Computed values

| Crystal | Symmetry | Case | Method | Remark | Result | experiment |
|---|---|---|---|---|---|---|
| In3Ga2Al2P7 | I-4m2 | - | vdW-DF3-opt1 | - | energy of formation -0.37 eV per atom | - |
| Mg₂SeTe | R3m | - | PET-OMat-S (machine-learned potential) | - | volume 30.6 Å³ per atom | - |
| GeMg₂ | P4/nmm | - | revTPSS | - | density of states within about 0.2 eV of the Fermi level 0.276 states/eV per atom | - |
| Ir₂ZnZr | P4/mmm | - | BEEF-vdW | without LO-TO splitting | top optical phonon 211 cm⁻¹ | - |
| Al₃Nb₂Ni | R3̄m | - | PET-OMat-S (machine-learned potential) | - | shear modulus (Hill average) 104.7 GPa; Young's modulus (Hill average) 255.0 GPa; elastic constant C11 284.8 GPa; elastic constant C12 62.01 GPa; elastic constant C13 93.42 GPa; elastic constant C33 292.1 GPa | - |
| HfO₆Pb₂Sn | Imm2 | - | DFT (r2SCAN) | without LO-TO splitting | top optical phonon 810 cm⁻¹ | - |
| Al₂AsGa₂P₃ | P3m1 | - | MACE-MPA-0 (machine-learned potential) | - | volume 21.5 Å³ per atom | - |
| Rh | P63/mmc | -2% biaxial strain in the (0001) plane | DFT (LDA) | - | calculated band gap 0.00 eV | unstrained Rh (Fm-3m): band gap = 0 eV (a metal, no gap) |